r2SCAN run on KAgReBr6 (P312, no. 149) finished: volume = 33.7 Å³/atom
r2SCAN run on Pd2Rh2Ni (Cm, no. 8) finished: volume = 13.9 Å³/atom
SevenNet-0 (machine-learned potential) run on Sc4RuZn (P4/mmm) (remark: doubtful: it relaxed to a cell whose proportions differ from the given one's by over 8%) finished: volume = 19.8 Å³/atom
PBEsol run on LiMnCl3 (R-3, no. 148) finished: volume = 19.8 Å³/atom
r2SCAN run on Hf3Nb3B4 (Amm2, no. 38) finished: volume = 13.6 Å³/atom
PET-OMat-S (machine-learned potential) run on purple plague (AuAl2) finished: volume = 18.5 Å³/atom; vs experiment: volume 18.00 Å³/atom (diffraction)
r2SCAN run on Rh5Zn4Si (P4/mmm, no. 123) finished: volume = 13.1 Å³/atom
HSE06 run on Ba5SnS6 (C2/m, no. 12) finished: volume = 31.6 Å³/atom
MACE-MPA-0 (machine-learned potential) run on Ca3YPd4 (P4/mmm, no. 123) finished: volume = 22.0 Å³/atom
HSE12s run on La2Rh3Hg (R-3m, no. 166) finished: volume = 20.1 Å³/atom
PBEsol run on W3Fe4Ga (Pmmm, no. 47) (remark: doubtful) finished: volume = 12.7 Å³/atom
PBEsol run on Ba2Sr3SnS6 (C2, no. 5) finished: volume = 28.0 Å³/atom
PBEsol run on NiCu2Zn3 (P4/mmm, no. 123) finished: volume = 12.1 Å³/atom
r2SCAN run on LiMgCu12Al2 (Imm2, no. 44) finished: volume = 12.2 Å³/atom
PET-OMat-S (machine-learned potential) run on In4AlP4As (I-4m2, no. 119) finished: volume = 25.8 Å³/atom
r2SCAN+rVV10 run on Mo3Ru2Ni (P-6m2, no. 187) finished: volume = 14.0 Å³/atom
PBEsol run on PtZn3 (I4/mmm, no. 139) finished: volume = 13.7 Å³/atom
PET-OMat-S+D3(BJ) (machine-learned potential) run on AlB2PAs2 (Imm2, no. 44) finished: volume = 15.6 Å³/atom
HSE06 run on BaSr2Si3O9 (R3m, no. 160) finished: volume = 11.1 Å³/atom
PET-OMAD-S (machine-learned potential) run on IrRh4 (R-3m, no. 166) finished: volume = 13.6 Å³/atom
PBEsol run on Cs2SnHgBr6 (R-3, no. 148) finished: volume = 35.7 Å³/atom
r2SCAN run on Ti2Pd2InBi (I-42d, no. 122) finished: volume = 20.4 Å³/atom
PET-MAD-S 1.6 (machine-learned potential) run on YGa4ScN6 (C2/m, no. 12) finished: volume = 10.7 Å³/atom
PBEsol run on ZnGaAlO4 (Imma, no. 74) finished: volume = 9.9 Å³/atom
PBEsol run on Pd3Tl2SeS (R3m, no. 160) finished: volume = 19.8 Å³/atom
PBEsol run on CaNiAl (Pbcm) finished: volume = 18.7 Å³/atom
MACE-MPA-0 (machine-learned potential) run on Mn2Ta2O7 (C2/m, no. 12) (remark: not the ground state) finished: volume = 15.0 Å³/atom
PET-OMat-S (machine-learned potential) run on Ni2AgIn (P-3m1, no. 164) finished: volume = 16.9 Å³/atom
r2SCAN run on Cd2ZnSeTe2 (I-4m2, no. 119) finished: volume = 30.8 Å³/atom
PBEsol run on NbRu3Ge2 (P4/mmm) finished: volume = 14.1 Å³/atom
PBEsol run on TlTaF6 (Fm-3m, no. 225) finished: volume = 26.0 Å³/atom
r2SCAN+rVV10 run on Hf2Ni4ZnAl (P-3m1, no. 164) finished: volume = 14.0 Å³/atom